Simulation summary

Formula, Space group, Functional, Elastic constant C33 [GPa], Elastic constant C44 [GPa], Elastic constant C66 [GPa], experimental value
CsCl-type YMg, -, MS2, 63.1, 47.3, 47.3, C44 = 39 GPa
Si (elemental silicon), -, r²SCAN, 168, 81.3, 81.3, "C33 = 165.7 GPa (single crystal, literature standard; sample axes, axes 1 and 2 not cube axes), C44 = 80 GPa (cubic)"
scheelite-type barium molybdate(VI), -, GGA-PBE, 77.1, 25.0, 27.6, -
B1 rubidium fluoride, -, PBE0, 54.0, 10.8, 10.8, C44 = 9.25 GPa (rocksalt)
calcite-type manganous carbonate, -, GGA-PBE, 112, 33.2, 51.5, "C33 = 133 GPa (Brillouin scattering), C44 = 44.5 GPa (Brillouin scattering), C66 = 66 GPa (Brillouin scattering)"
galena (lead monosulfide), -, rVV10, 133, 19.3, 19.3, C44 = 24.8 GPa (cubic)
samarium monoaluminate perovskite, -, r2SCAN+rVV10, 417, 154, 149, -
alpha-aluminum(III) oxide, R-3c, r2SCAN+D3, 511, 155, 171, "C33 = 502 GPa (corundum, single crystal, adiabatic), C44 = 146.8 GPa (corundum, 298 K), C66 = 167.2 GPa (trigonal (rhombohedral), single crystal)"
B2 MgAg, Pm-3m, HSEsol, 88.9, 55.5, 55.5, "C44 = 47.5 GPa (at 300 K, by ultrasonic pulse-echo, on a single crystal)"
rock-salt silver monochloride, -, B3LYP, 45.1, 9.1, 9.1, "C44 = 6.892 GPa (single crystal, 20 K, ultrasonic)"
Ta4AlC3 MAX phase, -, PBE+D3, 394, 190, 151, -
zinc-blende GaAs, F-43m, rev-vdW-DF2, 101, 52.5, 52.5, "C44 = 59.4 GPa (zinc blende, 300 K)"